DFT (r2SCAN) predicts that Sr3C6F5 [P-6m2] has an atomic volume of 12 Å^3/atom.

DFT (r2SCAN) predicts that YHf2Cu2 [I4/mmm] has an atomic volume of 19 Å^3/atom.

hybrid DFT (HSE06) predicts that KGa5N5H [P3m1, #156] has an atomic volume of 12 Å^3/atom.

r2SCAN+rVV10 predicts that AcZnIn [P63mc] has an atomic volume of 28 Å^3/atom.

DFT (r2SCAN) gives ErWB4 [Cmmm, #65] an atomic volume of 10 Å^3/atom.

DFT (LDA) gives Ti2VSn [P42/mmc, #131] an atomic volume of 16 Å^3/atom.

Measurements on InS (Pnnm) find a volume of 23.29 Å³/atom (diffraction). DFT (r2SCAN) predicts that indium(II) sulfide [R-3m, #166] has an atomic volume of 24 Å^3/atom.

DFT (r2SCAN) predicts that BaNi4F12 [I4/mmm] has an atomic volume of 14 Å^3/atom.

hybrid DFT (HSE06) predicts that LiNbO3-type zinc metagermanate [R3c, #161] has an atomic volume of 9 Å^3/atom.

r2SCAN+rVV10 gives HgCd2BeTe4 [Pmn21, #31] an atomic volume of 31 Å^3/atom.

DFT (r2SCAN) gives HfTiO4 [Pca21] an atomic volume of 11 Å^3/atom.

DFT (r2SCAN) predicts that CaLaO(O2)F [Cm, #8] has an atomic volume of 14 Å^3/atom.

vdW-DF3-opt2 predicts that Ac2OTe4 [Amm2, #38] has an atomic volume of 31 Å^3/atom.

DFT (r2SCAN) predicts that Ti4CN2 [Cmmm, #65] has an atomic volume of 11 Å^3/atom.

r2SCAN+rVV10 predicts that Mg2As2Te2S3 [P-3m1, #164] has an atomic volume of 22 Å^3/atom.

DFT (r2SCAN) gives GaAlI4 [P212121, #19] an atomic volume of 44 Å^3/atom.